* tetragonal sodium lanthanum oxide (space group I41/amd): PBE calculated widest gap near the Fermi level 3.114 eV, calculated gap between filled and empty levels 3.114 eV
* rhombohedral CaF6Sn (space group R-3): rSCAN calculated widest gap near the Fermi level 6.206 eV, calculated gap between filled and empty levels 6.206 eV
* monoclinic ordered Ge0.5Si2.5N4 (space group Pm): PBE calculated widest gap near the Fermi level 3.901 eV, calculated gap between filled and empty levels 3.901 eV
* zinc blende cuprous chloride: MS2 calculated widest gap near the Fermi level 0.718 eV, calculated gap between filled and empty levels 0.718 eV; vs measured: band gap 3.4 eV
* tetragonal potassium tetrachloropalladate (space group P4/mmm), Sb dopant on a Pd site (Sb_Pd), 1 in every 4 substituted: HSE06@PBE calculated widest gap near the Fermi level 1.585 eV, calculated gap between filled and empty levels 1.533 eV, net spin moment of the cell 1 μB, largest spin moment on one atom 0.297 μB; vs measured: undoped K2PdCl4 (P4/mmm): optical gap 1.83 eV (single crystal, 8 K, optical absorption)
* O3-NaScO2 (space group R-3m), neutral O vacancy, 28-atom cell: PBE calculated widest gap near the Fermi level 2.938 eV, calculated gap between filled and empty levels 0.868 eV
* Ge2SiN4 (space group I-42d): HSE06 calculated widest gap near the Fermi level 4.171 eV, calculated gap between filled and empty levels 4.171 eV
* CdSn5S6 (space group Pm): rVV10 calculated widest gap near the Fermi level 0.592 eV, calculated gap between filled and empty levels 0.592 eV